Cd<sub>3</sub>S<sub>2</sub>Se [P3m1] | PBE | volume: 27.1 Å³ per atom
NdMn<sub>6</sub>Ge<sub>6</sub> [P6/mmm] | PBE | volume: 14.7 Å³ per atom
HfZrO<sub>4</sub> [P2<sub>1</sub>] | r²SCAN | volume: 11.6 Å³ per atom
MgCd<sub>2</sub>Te<sub>3</sub> [P3m1] | MACE-MPA-0 (machine-learned potential) | volume: 36.1 Å³ per atom
SnSi7Ge3C5 [Cm] | PBE | volume: 14.8 Å³ per atom
Sn<sub>4</sub>Si<sub>7</sub>Ge [Cm] | GFN1-xTB (tight binding) | volume: 25.3 Å³ per atom
rutile-type SiO<sub>2</sub> | BKS (force field) | volume: 7.6 Å³ per atom [experimental value: volume = 7.75 Å³/atom (diffraction)]
NiCu<sub>2</sub> [Fmmm] | EAM (force field) | volume: 11.5 Å³ per atom